{"formula": "Ca2Bi2Se5", "sg": "P-3m1", "xc": "vdW-DF-cx", "mean atomic volume [Å³/atom]": 27.2}
{"formula": "BCuHg2S4", "sg": "I-4, tetragonal", "xc": "hybrid DFT (HSE06)", "theoretical bandgap [eV]": 1.29}
{"formula": "Ga3Ho2Si", "sg": "Pmm2, orthorhombic", "xc": "DFT (r2SCAN)", "ΔHf [eV per atom]": -0.74}
{"formula": "Ag2BeS4Sn", "sg": "I-42m, tetragonal", "xc": "ensemble Monte Carlo (on r2SCAN's valleys corrected by HSE06)", "percentage fall in electron velocity from its maximum on doubling the field [%]": 17, "peak electron drift velocity [10⁷ cm/s]": 1.53, "field required for 90% of maximum electron velocity [kV/cm]": 44, "longitudinal electron mobility (∥ E, Monte Carlo) [cm²/(V s)]": 540, "mean electron energy ⟨E⟩ (F = 100 kV/cm) [eV]": 0.256, "average electron velocity over the first 50 nm at 100 kV/cm [10⁷ cm/s]": 1.87}
{"formula": "ClH2O2Sm", "sg": "Pnma, orthorhombic", "xc": "HSE06+D3", "remark": "4f levels left out", "theoretical lowest direct bandgap [eV]": 6.22}
{"formula": "AsBr2Na5S4(100)", "sg": "Amm2, orthorhombic", "xc": "r2SCAN+rVV10", "remark": "perhaps lowered by a distortion", "surface energy σ [J m⁻²]": 0.33}
{"formula": "Bi2MgMnO6", "sg": "P21/c", "xc": "r2SCAN+U", "shear modulus [GPa]": 71, "Young's modulus E [GPa]": 178}
{"formula": "DyICl2", "sg": "C2/m", "xc": "r2SCAN+rVV10", "bulk modulus B [GPa]": 14}
{"formula": "BCaO18Sc9Zr", "sg": "P6_3/m, hexagonal", "xc": "DFT (r2SCAN)", "mean atomic volume [Å³/atom]": 11.9}
{"formula": "Cd2Se3Zn", "sg": "Imm2, orthorhombic", "xc": "HSE06, with r2SCAN's spin-orbit correction", "theoretical photodiode Eg [eV]": 1.61}
{"formula": "Ag7Cs3", "sg": "Cmmm, orthorhombic", "xc": "DFT (r2SCAN)", "smallest principal value of the phonon-limited resistivity tensor at 300 K [micro-ohm cm]": 34.58}
{"formula": "PrNd6Se8", "sg": "Fm-3m", "xc": "r2SCAN+rVV10", "density [g/cm³]": 6.50, "energy relative to competing phases [meV/atom]": 2, "Fermi-level density of states [per eV per atom]": 0.35}
{"formula": "Cl4MgSr", "sg": "I4_1/a, tetragonal", "xc": "DFT (r2SCAN)", "mean atomic volume [Å³/atom]": 26.1}
{"formula": "C2Hf3In MAX phase", "xc": "DFT (r2SCAN)", "mean atomic volume [Å³/atom]": 15.9}
{"formula": "Tl3NbSe4", "sg": "I-43m", "xc": "DD-r2SCANH with spin-orbit coupling", "energy by which the lowest direct gap exceeds the band gap with the DD-r2SCANH functional [eV]": 0.15}
{"formula": "Ca3GaAs3", "sg": "Pnma", "xc": "hybrid DFT (HSE06)", "theoretical bandgap [eV]": 1.03}
{"formula": "Ba2FeO5Tl", "sg": "Ima2, orthorhombic", "xc": "r2SCAN+U", "density [g/cm³]": 6.81, "energy relative to competing phases [meV/atom]": -4}
{"formula": "Ti3C2S", "sg": "P63/mmc", "xc": "r2SCAN+rVV10", "density [g/cm³]": 4.76, "energy relative to competing phases [meV/atom]": -1, "E_coh [eV per atom]": 6.86, "Fermi-level density of states [per eV per atom]": 0.21}
{"formula": "GeTe", "sg": "Pnma", "xc": "DFT (r2SCAN)", "net magnetic moment μ [Bohr magnetons per atom]": 0.00}
{"formula": "CaGaLiN2", "sg": "P2_1/c, monoclinic", "xc": "r2SCANh", "ΔHf [eV per atom]": -0.87}
{"formula": "Ag2CuO4P", "sg": "P1, triclinic", "xc": "hybrid DFT (HSE06)", "theoretical lowest direct bandgap [eV]": 2.24, "theoretical band gap including spin-orbit coupling [eV]": 1.71, "density [g/cm³]": 5.78, "energy relative to competing phases [meV/atom]": 91}
{"formula": "Ag3LiMg", "sg": "P2_1/m, monoclinic", "xc": "DFT (r2SCAN)", "rms electron velocity at the Fermi level [10⁵ m/s]": 10.77, "plasma energy along the a direction [eV]": 6.91, "intraband plasma frequency for b-axis polarisation [eV]": 7.55, "plasma frequency ωp along c [eV]": 6.50}
{"formula": "orthorhombic MgGeN2", "sg": "Pna21", "case": "temperature: 300, mass of: Mg, mass: 65.4", "xc": "Boltzmann equation in the hybrid HSE06, with Mg's mass set to 65.4", "orientationally averaged κph at T = 300 K from the BTE with HSE06 force constants and an artificial mass for one element [W/(m K)]": 56.26, "largest principal value of the HSE06 BTE lattice thermal conductivity tensor at 300 K after mass substitution on one element [W/(m K)]": 58.04, "HSE06 Boltzmann-transport lattice thermal conductivity κl along the poorest-conducting direction at 300 K after mass substitution on one element [W/(m K)]": 54.44, "ratio of maximum to minimum directional lattice thermal conductivity at 300 K from the Boltzmann transport equation with HSE06 and a modified atomic mass for one element": 1.07, "isotopically pure κ_lat at 300 K (orientational average, phonon BTE, HSE06, mass substitution on one element) [W/(m K)]": 62.60, "HSE06-BTE average phonon linewidth normalized by frequency at 300 K with mass substitution on one element [%]": 0.55}
{"formula": "tetragonal NbRu", "xc": "DFT (r2SCAN)", "mean atomic volume [Å³/atom]": 15.8, "experiment": "volume = 15.21 Å³/atom (diffraction)"}